TaCsSBr4 (C2, monoclinic) by an independent-particle absorption spectrum (r2SCAN, shifted to HSE06's gap) => computed offset of the absorption edge above E_g 0.23 eV, birefringence value (Δn) at λ = 589 nm 0.089, real part of the complex refractive index at 589 nm 2.08
Al3CuSb2Te2(001) surface (P-4m2, tetragonal) by r²SCAN => surface energy 0.30 J/m2
ZrNa2Se3 (C2/m, monoclinic) by HSE06 => 300 K lattice thermal conductivity (LTC) along a from the Peierls–Boltzmann equation using HSE06 1.58 W/m·K, lattice thermal conductivity κ_b at room temperature from HSE06 BTE calculations 1.31 W/m·K, component of the lattice thermal conductivity tensor along c at room temperature (DFT-HSE06, BTE) 0.94 W/m·K, thermal-conductivity-weighted median phonon mean free path at room temperature from HSE06 BTE calculations 13.4 nm, average lattice thermal conductivity without isotope scattering at room temperature from the Boltzmann transport equation using HSE06 1.26 W/m·K, four-phonon scattering fraction for heat-carrying phonons at room temperature (BTE, HSE06) 11.4 %
BeCu2GeS4(101) surface (I-4, tetragonal) by r²SCAN (remark: may be polar) => surface energy 0.64 J/m2
Al2Ba3Ge3 (Cmcm, orthorhombic) by r2SCAN+rVV10 => G 24 GPa, Young's modulus 59 GPa
AlTi2C MAX phase by phonons alone in r2SCAN, at 300 K => electron mean free path λ (300 K) 15.7 nm, resistivity due to electron-phonon scattering at room temperature 11.14 μΩ·cm [lab value: resistivity = 36 μΩ cm (295 K)]
DyAgTe2 (P-421m) by r²SCAN => ΔE_f -1.09 eV atom⁻¹
RuSc3B7 (Cmcm, orthorhombic) by r²SCAN => magnetic moment 0.00 μB per atom
InSr3 (P63/m, hexagonal) by PBEsol => mean atomic volume 41.0 Å³ per atom
Ti5ScN4 (C2/m, monoclinic) by r²SCAN => mean atomic volume 11.7 Å³ per atom
Ag4TeSe5 (I4/m, tetragonal) by r²SCAN => B_0 68 GPa
Al3NdBaO7 (Cmm2, orthorhombic) by r²SCAN => absolute ratio of negative- to positive-Grüneisen mode contributions to thermal expansion at room temperature, calculated with r²SCAN 0.00 %, mean linear thermal expansion coefficient at room temperature within the full quasi-harmonic approximation (r2SCAN) 6.2 ppm/°C, absolute difference between the r2SCAN mean linear thermal expansion coefficient from 300 to 1000 K and 5 × 10⁻⁶/K 2.33 ppm/°C
Cs2LiLa(BO3)2 (Pbcm) by r²SCAN => magnetic moment 0.00 μB per atom
CaLaMnNbO6 (Pc), temperature: 300, mass of: La, mass: 40.0 by Boltzmann equation in r2SCAN+U, with La's mass set to 40 (remark: without scattering by spins) => κ_lat,b(300 K) from r²SCAN+U BTE calculations with the mass of one atomic species changed 2.64 W/m·K, κ_ph ∥ c (300 K, phonon BTE, r2SCAN+U, mass of one atomic species changed) 2.93 W/m·K
InLa3Te6 (P21/m, monoclinic) by r2SCAN, of the electrons alone, at long wavelengths => refractive index anisotropy (Δn) 0.356, refraction index 3.340
VLiCl4 (P2/c, monoclinic), temperature: 300 by r2SCAN+rVV10 => proportion of heat-carrying phonon scattering due to four-phonon interactions in an r2SCAN BTE calculation at room temperature 10.1 %, thermal-conductivity-weighted median phonon mean free path at room temperature from r2SCAN BTE calculations 17.6 nm